DFT results

We ran DFT-LDA on PdSeO4 in C2/c (constrained to the PdSO4 lattice) and found that its computed direct band gap is 1.490 eV.

When CrV2Nb3 in Cmmm (+2.4% equibiaxial strain in (001)) is calculated with PET-MAD-S 1.6 (machine-learned potential), the lowest Γ-point phonon frequency excluding acoustic modes (imaginary reported as negative) is 119.7 cm⁻¹.

When SnCaBr4 in C2/m is calculated with r2SCAN+rVV10, the unit-cell edge length a is 14.50 Å, the unit-cell parameter b is 4.250 Å, the cell parameter along the c axis is 7.462 Å, the density is 4.009 g/cm3, the average distance from each atom to its closest neighbor is 2.911 Å and the lattice angle β of the conventional cell is 120.4 degrees.

We ran r2SCAN meta-GGA on PbCd2S3 in P63mc and found that its formation enthalpy is -0.68 eV atom⁻¹.

We ran GGA-PBEsol on InBPSb in R3m and found that its volume per atom is 20.7 Å³/atom.

Experiment gives Y2Si2O7 (C2/m) a shear modulus of 65 GPa and a Young's modulus of 170 GPa. When Y2Si2O7 in Fd-3m is calculated with GGA-PBEsol, the direction-averaged hole mass m_h (harmonic mean) is 1.448 mₑ, the arithmetic mean of the Voigt and Reuss shear moduli is 139.5 GPa, the polycrystalline Young's modulus (Hill) is 349.4 GPa, the c11 is 427.2 GPa and the c12 is 139.4 GPa.

We ran PBEsol+DMFT on MoHf2 in Cmcm (constrained to the Ta2Mo lattice) and found that its highest long-lived on-site d-electron moment in the paramagnetic (PM) phase is 0.141 μB, its max. d-shell μ_inst is 1.706 μB and its QP mass enhancement is 1.058.

We ran HSE06+BSE on KH3N3C3O3Cl in R3m and found that its binding energy of the lowest zero-momentum exciton is 3.658 eV, its E_X (lowest bright state) is 4.583 eV and its index of refraction n at a wavelength of 589 nm accounting for electron-hole attraction is 1.653.

In the lab, CaF2 (Fm-3m) shows a volume of 13.58 Å³/atom (diffraction). We ran GGA-PBEsol on Ni2In-type CaF2 and found that its volume per atom is 12.0 Å³/atom.

When Bi2Mg4O in I4/mmm is calculated with r2SCAN meta-GGA, the formation enthalpy is -0.96 eV atom⁻¹.

When AlB2-type NbB2 in P6/mmm (+1.6% biaxial strain in the (10-10) plane, other dimensions held) is calculated with PET-OMAD-S (machine-learned potential) (remark: without LO-TO splitting), the ω_max(Γ) is 751 cm⁻¹.

We ran r2SCAN meta-GGA on Co3Al2Ga in P-3m1 and found that its electronic density of states near the Fermi level (within about 0.4 eV) is 0.500 states/eV per atom, its arithmetic mean of the Voigt and Reuss shear moduli is 123.9 GPa, its polycrystalline Young's modulus (Hill) is 308.4 GPa, its frequency of the highest optical mode at Γ in the computed cell is 369.9 cm⁻¹, its enthalpy of mixing ΔH_mix from the Pm-3m end members CoAl and CoGa is -0.482 meV per atom and its isotropic Poisson ratio (VRH) is 0.244.

We ran HSE06 hybrid DFT on ordered SrZr0.5Ti0.5O3 in C2/m (+1.6% equibiaxial strain in (001)) and found that its computed bandgap is 4.06 eV.

When ScNi4Zn in F-43m is calculated with HSE06 hybrid DFT, the computed bandgap is 0.00 eV.

We ran DFT-LDA on BiLa2 in I4/mmm and found that its electronic density of states near the Fermi level (within about 0.2 eV) is 1.437 states/eV per atom.

We ran r2SCAN meta-GGA on ZrYF6 in Fm-3m (+1.5% strain along [110], no Poisson relaxation) and found that its average distance from each atom to its closest neighbor is 2.116 Å, its minimum distance from Zr to its nearest neighbors is 2.098 Å and its longest center-to-vertex distance in the Zr coordination polyhedron is 2.113 Å.

We ran r2SCAN meta-GGA on Sc3Y2GaN6 in P3m1 (on the lattice of Sc3In2GaN6) and found that its lowest Γ-point phonon frequency excluding acoustic modes (imaginary reported as negative) is 56.83 cm⁻¹, its relative permittivity ε_r (electronic contribution, averaged over directions) is 6.085, its n_avg (long-wavelength limit, mean over directions) is 2.467 and its optical birefringence (extraordinary minus ordinary) is -0.009.

When Au2PdLa in R3m is calculated with optB88-vdW, the volume per atom is 22.4 Å³/atom.

We ran rigid-ion Morse (force field) on Li2O in Fm-3m (-3% equibiaxial strain in (110)) and found that its strain energy per atom is 10.72 meV per atom and its average in-plane stress (tensile positive) is -7.141 GPa.

We ran MACE-MPA-0 (machine-learned potential) on SnCoCd2 in P63/mmc and found that its formation enthalpy is 0.10 eV atom⁻¹.

We ran optB88-vdW on NbSiP in P4/nmm and found that its electronic density of states near the Fermi level (within about 0.2 eV) is 0.251 states/eV per atom.

We ran HSEsol on Zn6AuPdIr4 in I4/mmm (uniaxially strained by +2% along [001]) and found that its electronic density of states near the Fermi level (within about 0.4 eV) is 0.279 states/eV per atom, its strain energy per atom is 2.620 meV per atom and its uniaxial stress σ (positive in tension) is 2.985 GPa.

When Cu4PdZr in F-43m is calculated with GGA-PBEsol, the electronic density of states near the Fermi level (within about 0.2 eV) is 0.414 states/eV per atom, the arithmetic mean of the Voigt and Reuss shear moduli is 72.41 GPa, the polycrystalline Young's modulus (Hill) is 190.8 GPa, the c11 is 275.1 GPa, the c12 is 124.1 GPa and the c44 is 70.44 GPa.

We ran DFT-LDA on K2CsI3 in P-3m1 and found that its volume per atom is 43.8 Å³/atom.

We ran GFN1-xTB (tight binding) on GeSi6C in R3m (uniaxially strained by +1.6% along [1-100]) and found that its electronic density of states near the Fermi level (within about 0.2 eV) is 0.099 states/eV per atom, its strain energy per atom is 1.216 meV per atom and its uniaxial stress σ (positive in tension) is 1.159 GPa.

We ran r2SCAN meta-GGA on LaYRu2Co2B4 in C222 (+0.75% uniaxial strain along [100]) and found that its electronic density of states near the Fermi level (within about 0.2 eV) is 0.242 states/eV per atom, its strain energy per atom is 0.711 meV per atom and its uniaxial stress σ (positive in tension) is 2.263 GPa.

As measured, MgSO4 (Cmcm) at ambient pressure has a volume of 11.03 Å³/atom (300 K, diffraction). When MgSO4 in Cmcm (at 7.5 GPa) is calculated with PET-OMAD-S (machine-learned potential), the volume per atom is 10.1 Å³/atom.

We ran MACE-MPA-0 (machine-learned potential) on InKO2 in R-3m and found that its volume per atom is 15.1 Å³/atom.

We ran rigid-ion Morse (force field) on wurtzite ZnO in P63mc (-1.2% biaxial strain in the (10-10) plane) and found that its lowest Γ-point phonon frequency excluding acoustic modes (imaginary reported as negative) is 110.6 cm⁻¹.

When W2MoH3 in Cmcm is calculated with DFT-LDA, the electronic density of states near the Fermi level (within about 0.4 eV) is 0.410 states/eV per atom.

We ran PET-OMat-S (machine-learned potential) on TaTiCN in P31m (remark: without LO-TO splitting) and found that its ω_max(Γ) is 775 cm⁻¹.

When RhSrCl6 in R-3m is calculated with MS0, the electronic density of states near the Fermi level (within about 0.2 eV) is 0.596 states/eV per atom, the spin polarisation near the Fermi level is -99.74 % and the largest on-site spin moment is 0.565 μB.